First-principles data

Task: estimate the r²SCAN result for Ta<sub>Cd</sub> in orthorhombic Cd<sub>2</sub>GeAs<sub>4</sub> (Pnma) (on 1 of 8 sublattice sites).
Answer: lattice constant a 6.975 Å, cell parameter along the b axis 7.453 Å, lattice parameter c 12.91 Å, average bond length at the dopant site (4 nearest neighbors) 2.588 Å and atomic volume change ΔΩ/Ω<sub>0</sub> -3.653 %

Q: What does r²SCAN give for Mg substituting for Zr in AlB2-type ZrB2 (P6/mmm) (1 in 8)?
A: The lattice constant a is 3.155 Å, the lattice parameter c is 3.559 Å, the average bond length at the dopant site (12 nearest neighbors) is 2.537 Å and the atomic volume change ΔΩ/Ω<sub>0</sub> is -0.602 %.

Task: estimate the GGA-PBEsol result for a (001) film of Co5Ni2 (about 11 Å thick ({210} on the underlying cubic axes)).
Answer: lattice constant a 3.486 Å, cell parameter along the b axis 7.715 Å, mean nearest-neighbour (NN) spacing 2.367 Å and height difference Δz between the highest and lowest atoms 9.739 Å

Q: What does HSE06 give for Be<sub>Si</sub> (site 2 of 2) in coesite (SiO<sub>2</sub>) (C2/c) (on 1 of 8 sublattice sites)?
A: The lattice constant a is 7.149 Å, the cell parameter along the b axis is 12.50 Å, the lattice parameter c is 7.151 Å, the average bond length at the dopant site (4 nearest neighbors) is 1.579 Å and the atomic volume change ΔΩ/Ω<sub>0</sub> is 0.486 %.

Task: estimate the r²SCAN result for Sr3Cd2P4 (C2/m).
Answer: lattice constant a 16.06 Å, cell parameter along the b axis 4.359 Å, lattice parameter c 6.909 Å, crystallographic density D<sub>x</sub> 4.538 g/cm^3, mean nearest-neighbour (NN) spacing 2.701 Å and β angle of the conventional unit cell 112.3 deg

Task: estimate the GGA-PBEsol result for cubic TaCo<sub>2</sub>Ga (Fm-3m).
Answer: lattice constant a 5.876 Å, crystallographic density D<sub>x</sub> 12.06 g/cm^3, mean nearest-neighbour (NN) spacing 2.544 Å and average nearest-neighbor distance around Ta (CN = 8) 2.544 Å
When it is measured, a = 5.923 Å (diffraction).

Q: What does r²SCAN give for monoclinic Ru<sub>2</sub>NiCu (P2/m)?
A: The lattice constant a is 4.487 Å, the cell parameter along the b axis is 2.602 Å and the lattice parameter c is 4.534 Å.

Q: What does r²SCAN give for orthorhombic MnPO<sub>4</sub> (Pnma) (remark: not the ground state)?
A: The lattice constant a is 9.687 Å, the cell parameter along the b axis is 5.942 Å and the lattice parameter c is 4.814 Å.

Task: estimate the GGA-PBEsol result for La<sub>Sr</sub> (14-fold site) in hexagonal Sr<sub>5</sub>Bi<sub>3</sub> (P6<sub>3</sub>/mcm) (on 1 of 20 sublattice sites).
Answer: lattice constant a 9.612 Å, lattice parameter c 7.404 Å, average bond length at the dopant site (14 nearest neighbors) 3.769 Å and atomic volume change ΔΩ/Ω<sub>0</sub> -0.514 %

Q: What does r²SCAN give for a two-dimensional (2D) nanosheet of Bi<sub>2</sub>Te<sub>3</sub>?
A: The lattice constant a is 4.390 Å, the cell parameter along the b axis is 11.04 Å and the height difference Δz between the highest and lowest atoms is 6.569 Å.

Task: estimate the r²SCAN result for Ga<sub>Fe</sub> in hcp Fe (P6<sub>3</sub>/mmc) (on 1 of 36 sublattice sites).
Answer: lattice constant a 2.539 Å, lattice parameter c 4.387 Å and atomic volume change ΔΩ/Ω<sub>0</sub> 24.18 %

Q: What does r²SCAN give for La<sub>Ba</sub> in hexagonal BaMgAu (P-6m2) (on 1 of 8 sublattice sites)?
A: The lattice constant a is 4.794 Å, the lattice parameter c is 4.606 Å, the average bond length at the dopant site (12 nearest neighbors) is 3.485 Å and the atomic volume change ΔΩ/Ω<sub>0</sub> is -3.082 %.

Q: What does r²SCAN give for Zn<sub>Li</sub> in tetragonal Li<sub>2</sub>CrF<sub>6</sub> (P4<sub>2</sub>/mnm) (on 1 of 8 sublattice sites)?
A: The lattice constant a is 4.580 Å, the lattice parameter c is 8.884 Å, the average bond length at the dopant site (6 nearest neighbors) is 2.017 Å and the atomic volume change ΔΩ/Ω<sub>0</sub> is 1.655 %.

Task: estimate the r²SCAN result for BiNbO4 (Cmc21).
Answer: lattice constant a 3.915 Å, cell parameter along the b axis 15.10 Å, lattice parameter c 5.644 Å, crystallographic density D<sub>x</sub> 7.282 g/cm^3, mean nearest-neighbour (NN) spacing 2.014 Å and minimum atomic pair distance r<sub>min</sub> 1.849 Å
When BiNbO4 (phase not stated) is measured, the density is 7.297 g/cm³ (from XRD lattice parameters).

Q: What does r²SCAN give for Ir<sub>Sn</sub> in tetragonal SnS<sub>2</sub> (I4<sub>1</sub>/amd) (on 1 of 8 sublattice sites)?
A: The lattice constant a is 7.356 Å, the lattice parameter c is 10.39 Å, the average bond length at the dopant site (6 nearest neighbors) is 2.376 Å and the atomic volume change ΔΩ/Ω<sub>0</sub> is -1.155 %.

Q: What does r²SCAN give for Ta<sub>Ti</sub> (next to 6 Ge, 4 Si, 2 Ti and 2 W) in monoclinic Ti<sub>3</sub>WGe<sub>4</sub>Si<sub>4</sub> (P2) (on 1 of 6 sublattice sites)?
A: The lattice constant a is 6.040 Å, the cell parameter along the b axis is 4.837 Å, the lattice parameter c is 6.052 Å, the average bond length at the dopant site (14 nearest neighbors) is 2.893 Å and the atomic volume change ΔΩ/Ω<sub>0</sub> is 0.414 %.

Task: estimate the r²SCAN result for Sn<sub>In</sub> in tetragonal Ni<sub>9</sub>InSb<sub>2</sub> (P4/mmm) (on 1 of 4 sublattice sites).
Answer: lattice constant a 3.691 Å, lattice parameter c 11.06 Å, average bond length at the dopant site (12 nearest neighbors) 2.614 Å and atomic volume change ΔΩ/Ω<sub>0</sub> -0.011 %

Task: estimate the r²SCAN result for orthorhombic Sn<sub>2</sub>Bi<sub>10</sub>Se<sub>9</sub>O<sub>12</sub> (Amm2) (intermediate pair configuration).
Answer: lattice constant a 8.417 Å, cell parameter along the b axis 11.81 Å, lattice parameter c 13.03 Å and shortest Sn–Sn distance 4.209 Å

Q: What does r²SCAN give for Ti4InN2S (P-6m2)?
A: The lattice constant a is 3.132 Å and the lattice parameter c is 12.48 Å.

Task: estimate the r²SCAN result for Bi substituting for As in Cu3AsS4 (P-43m) (1 in 4).
Answer: lattice constant a 5.306 Å, average bond length at the dopant site (4 nearest neighbors) 2.631 Å and atomic volume change ΔΩ/Ω<sub>0</sub> 2.873 %

Task: estimate the r²SCAN result for O<sub>F</sub> in cubic Hg<sub>3</sub>S<sub>2</sub>F<sub>2</sub> (I2<sub>1</sub>3) (dopant: O, 12.5%).
Answer: lattice constant a 8.171 Å, average bond length at the dopant site (3 nearest neighbors) 2.327 Å and atomic volume change ΔΩ/Ω<sub>0</sub> -0.450 %

Q: What does r²SCAN give for Mg3YRhNi7 (Cm)?
A: The lattice constant a is 8.367 Å, the cell parameter along the b axis is 4.831 Å and the lattice parameter c is 8.628 Å.

Q: What does r²SCAN give for rhombohedral FeCo<sub>3</sub>Si<sub>4</sub> (R3)?
A: The lattice constant a is 6.226 Å and the lattice parameter c is 7.600 Å.

Task: estimate the r²SCAN result for orthorhombic ZnGa<sub>2</sub>O<sub>4</sub> (Imma).
Answer: lattice constant a 5.811 Å, cell parameter along the b axis 5.934 Å and lattice parameter c 8.329 Å